Calculated properties

Sr3HfTi2O9 (No. 123), +1% (100) biaxial strain, out-of-plane dimension fixed / r²SCAN / calculated direct band gap 2.524 eV
Sc3BN4 (No. 166) / PBE0 / calculated direct band gap 3.174 eV
SnSiO4 (No. 65) / LDA (VWN) / calculated direct band gap 1.715 eV
Cu2O (Pn-3m), +1.5% biaxial strain in the (001) plane / GW (G0W0 from LDA) / calculated direct band gap 1.236 eV; vs measured: unstrained Cu2O (cuprite, Pn-3m): band gap 2.17 eV (single crystal, 1.2 K, optical absorption)
AgBiF4 (No. 65) / r²SCAN / calculated direct band gap 1.952 eV
Na3Cl2Br (No. 187), under biaxial strain of +1.5% in the (0001) plane / HSE06+D3(BJ) / calculated direct band gap 5.234 eV
BaPbTi2O6 (No. 25), under biaxial strain of +0.8% in the (010) plane / GGA-PBEsol / calculated direct band gap 2.132 eV
wurtzite CdS (P63mc), +2.4% uniaxial strain along [0001] / HSE06@PBE / calculated direct band gap 2.041 eV; vs measured: unstrained CdS (hexagonal, P63mc): band gap 2.42 eV
ScAl3N4 (No. 215), under an applied pressure of 4 GPa / GGA-PBEsol / calculated direct band gap 3.653 eV
Cd4Te3Se (No. 215), under biaxial strain of +0.5% in the (111) plane / HSE / calculated direct band gap 1.002 eV
Sc2H3P3O9 (No. 176), under biaxial strain of +2.4% in the (0001) plane / HSE03 / calculated direct band gap 6.327 eV
Janus SnSSe (No. 156) / HSE06@PBE / calculated direct band gap 1.553 eV
NaLiTa2O6 (No. 155) / GGA-PBE / calculated direct band gap 3.101 eV
MgTaNbO6 (P42nm), +0.75% biaxial strain in the (001) plane / mBJ / calculated direct band gap 3.412 eV
B3PAs2 (No. 44), under biaxial strain of +0.8% in the (100) plane / HSE06@PBE / calculated direct band gap 2.597 eV
YLuO3 (No. 156) / GW (G0W0 from PBE) (remark: doubtful: the result may have an error that comes from the set-up or the analysis) / calculated direct band gap 4.436 eV
cesium hexafluorobromate(V) (CsBrF6) (No. 148) / GW (G0W0 from PBE) / calculated direct band gap 6.984 eV
zinc germanium dinitride (ZnGeN2) (No. 160) / PBEsol0 / calculated direct band gap 1.158 eV; vs measured: ZnGeN2 (Pna21): band gap 3.2 eV (powder, diffuse reflectance at room temperature)
ScInGa2O6 (No. 146) / GW (G0W0 from PBE) / calculated direct band gap 4.506 eV
AlBNP (P-6m2) / LAK / calculated direct band gap 0.705 eV
GaAl4Sb5 (No. 8), under biaxial strain of +1.2% in the (100) plane / DFT-LDA / calculated direct band gap 0.619 eV; vs measured: Al0.8Ga0.2Sb (alloy, F-43m): band gap 1.49 eV (300 K, cast ingot, p-type 8.6e17 to 2.8e18 cm-3, optical)
GeSi3 (P2/m), +1% uniaxial strain along [100] / HSE06@PBE / calculated direct band gap 1.014 eV
HfPtS4 (No. 10), under uniaxial strain of -0.8% in the [001] direction / HSE06@PBE / calculated direct band gap 1.749 eV
HfSSe (No. 156), under uniaxial strain of -3% in the [0001] direction / GW (G0W0 from PBE) / calculated direct band gap 2.338 eV
Cd8Se3Te5 (No. 6), Pm-type order, 50% pairs of dissimilar atoms / r²SCAN / calculated direct band gap 0.863 eV
TeSe (C2), C2 order with 33% unlike pairs / GGA-PBEsol (remark: doubtful: the gap is so narrow that the bands may be crossed or inverted) / calculated direct band gap 0.135 eV; vs measured: Se0.5Te0.5 (alloy, P3121): optical gap 0.75 eV (approximate, nominal composition, optical absorption)
GeSi4 (No. 166), under +3.6% shear between [11-20] and [1-100] / GGA-PBE / calculated direct band gap 1.120 eV
beta-PtO2 (Pnnm) / HSE06@PBE / calculated direct band gap 1.908 eV
Hf2ZrTiO8 (P-42m), -3% uniaxial strain along [110] / HSE / calculated direct band gap 5.129 eV
ScAlN2 (P3m1) / optB86b-vdW / calculated direct band gap 3.202 eV
cubic potassium hexabromostannate(IV) / r2SCAN+rVV10 / calculated direct band gap 1.560 eV
LuGaO3 (No. 194), under +1.5% shear between [0001] and [11-20] / HSE06@PBE / calculated direct band gap 4.272 eV